Simulation summary

Formula & Symmetry & Case & Theory & Remark & Result & experimental value \\
\hline
Zn2SnO4 & #55 & - & RPBE & - & heat of formation -1.37 eV/atom & - \\
B20 RuSi & - & - & MACE-MPA-0 (machine-learned potential) & - & polycrystalline longitudinal elastic wave velocity vl 6.547 km s⁻¹; isotropic aggregate VS 3.767 km s⁻¹; ΘD (elastic) 527.5 K & - \\
Rb2VW5O18 & #65 & - & PBE+U & - & largest on-site spin moment 0.960 μB & - \\
MgBeSe2 & R-3m & - & GGA-PBEsol & - & mass density 4.601 g/cc; mean NN distance 2.535 angstrom; a-axis lattice constant 3.630 angstrom; lattice constant c 18.15 angstrom; avg. NN distance at the Be site (6 neighbors) 2.482 angstrom & - \\
BN & P-6m2 & - & GFN1-xTB (tight binding) & - & Voigt–Reuss–Hill shear modulus 78.64 GPa; isotropic Young's modulus in the Voigt–Reuss–Hill (VRH) scheme 195.1 GPa; C11 837.4 GPa; C12 238.8 GPa; C13 0.90 GPa & BN (cubic, F-43m): shear modulus 405 GPa (polycrystal, 298 K); BN (hexagonal, P63/mmc): Young's modulus 84 GPa (ceramic) \\
Ca3ZnO4 & #221 & - & SevenNet-0 (machine-learned potential) & - & heat of formation -2.53 eV/atom & - \\
CdMgSe2 & #156 & - & MACE-MPA-0 (machine-learned potential) & - & wavenumber of the lowest-lying optical phonon at the Brillouin zone centre (negative if imaginary) 46.82 1/cm & - \\
Na2H3CO4F & #11 & - & r²SCAN & - & effective mass of electrons 0.58 mₑ & - \\
AlMoCo6 & #123 & - & GGA-PBE & - & magnetic moment per atom 0.12 μB/atom & - \\
Hf5NbN6 & P-3m1 & - & TPSS & - & DOS within ~0.4 eV of EF 0.317 states/eV per atom & - \\
Ca2InN & #63 & - & GGA-PBE & - & a-axis lattice constant 3.510 angstrom; cell length b 20.42 angstrom; lattice constant c 5.012 angstrom; mass density 3.864 g/cc; mean NN distance 2.533 angstrom & a = 3.532, b = 20.204, c = 4.969 Å (diffraction, on the paper's own axes); Ca2InN (orthorhombic): density 3.915 g/cm³ (single crystal, 160 K, X-ray density from lattice parameters) \\
Ni3N4 & #227 & - & optB88-vdW+U & - & cell volume per atom 8.6 Å³/atom & - \\
Mo2SeTe3 & #156 & - & HSE06@PBE & - & calculated band gap 1.08 eV & - \\
RuCoSi4 & #166 & - & PET-OMat-S (machine-learned potential) & - & cell volume per atom 14.0 Å³/atom & - \\
Hf3TiN4 & #25 & ε_[001] = -0.75%, uniaxial & PET-OMat-S (machine-learned potential) & - & cell volume per atom 11.2 Å³/atom & - \\
SnO2 & - & sheet, +2% uniaxial strain in its plane, at right angles to a shortest lattice vector & rSCAN & - & ionization potential (IP) 8.76 eV & - \\
SrSnSe2Te & - & sheet & PET-OMat-S (machine-learned potential) & doubtful: it includes the strain energy of another functional's geometry & heat of formation -0.63 eV/atom & - \\
GaAlAsSb & #156 & - & GGA-PBEsol & - & calculated band gap 0.00 eV & - \\
Ga2AlSb3 & #44 & +3% [100] uniaxial strain, lateral dimensions fixed & GGA-PBE & without LO-TO splitting & highest-frequency Γ mode without LO–TO splitting 289 1/cm & - \\
PtNi3Ge2Si2 & #6 & +3.6% equibiaxial strain in (100), other strain components zero & AM05 & - & calculated band gap 0.00 eV & - \\
YInN2 & #129 & - & GGA-PBE & - & bulk modulus 154 GPa & - \\
HfSSe & #156 & (0001) in-plane biaxial strain of -3.6% & PBE+D3(BJ) & - & out-of-plane strain ε⊥ for the (0001) orientation 1.254 % & - \\
Ga2AlP2N & #156 & (11-20) in-plane biaxial strain of -0.5% & GGA-PBEsol & - & strain energy 0.546 meV per atom; average in-plane normal stress (+ tensile, − compressive) -0.967 GPa & - \\
Pb3STe2 & P-3m1 & - & PET-OMAD-S (machine-learned potential) & - & heat of formation -0.42 eV/atom & - \\